Simulation summary

Hg3CdSe4 [Pmn21] | r²SCAN | volume per atom 29 Å³ per atom
VHfGe [I4/mmm] | GGA-PBEsol | volume per atom 16 Å³ per atom
GaGeSb [P-3m1] | r2SCAN+rVV10 | volume per atom 27 Å³ per atom
PtGe4 [Ccce] | r²SCAN | volume per atom 18 Å³ per atom
WTi₂ [P-3m1] | GGA-PBEsol | volume per atom 16 Å³ per atom
Tm₃N₂ [R-3m] | r2SCAN+D4 | volume per atom 17 Å³ per atom
Zn2GaAsN4 [Pmn21] | r²SCAN | volume per atom 11 Å³ per atom
Ag₁₆Cd₇Ge₈IrTe₈Se₂₄ [P1] | r2SCAN+rVV10 | volume per atom 27 Å³ per atom
Nb2CuSi2 [C2/m] | r²SCAN | volume per atom 14 Å³ per atom
Ti₄BN₃ [C2/m] | r²SCAN | volume per atom 10 Å³ per atom
IrMgNd₄ [F-43m] | r²SCAN | volume per atom 30 Å³ per atom
AlIn₇Sb₈ [F-43m] | r2SCAN+rVV10 | volume per atom 34 Å³ per atom
Nb₂Ta₄C₅ [C2/m] | GGA-PBEsol | volume per atom 12 Å³ per atom
In₂HgGeN₄ [I-42m] | r²SCAN | volume per atom 15 Å³ per atom
Ga₄As₃N [P-43m] | r2SCAN+rVV10 | volume per atom 19 Å³ per atom
BiPd₆Mn [P4/mmm] | r²SCAN | volume per atom 16 Å³ per atom
Cd₇Hg₂₄CuSe₃₂ [Cm] | r2SCAN+rVV10 | volume per atom 29 Å³ per atom
CoBaO₂ [Cmcm] | r²SCAN | volume per atom 16 Å³ per atom [lab value: CoBaO2 (P3121): volume 16.62 Å³/atom (diffraction)]
NiTb₂As₂ [P6₃/mmc] | r²SCAN | volume per atom 21 Å³ per atom
Ge₂Te₃ [P-31c] | r²SCAN | volume per atom 36 Å³ per atom
Pb₂IrLa₅ [Pbam] | r2SCAN+rVV10 | volume per atom 32 Å³ per atom
InNiEr [P-62m] | r2SCAN+rVV10 | volume per atom 19 Å³ per atom
SmAg3Se3 [R-3] | r²SCAN | volume per atom 24 Å³ per atom
Ta₂InSe₂S₂ [Imm2] | r²SCAN | volume per atom 23 Å³ per atom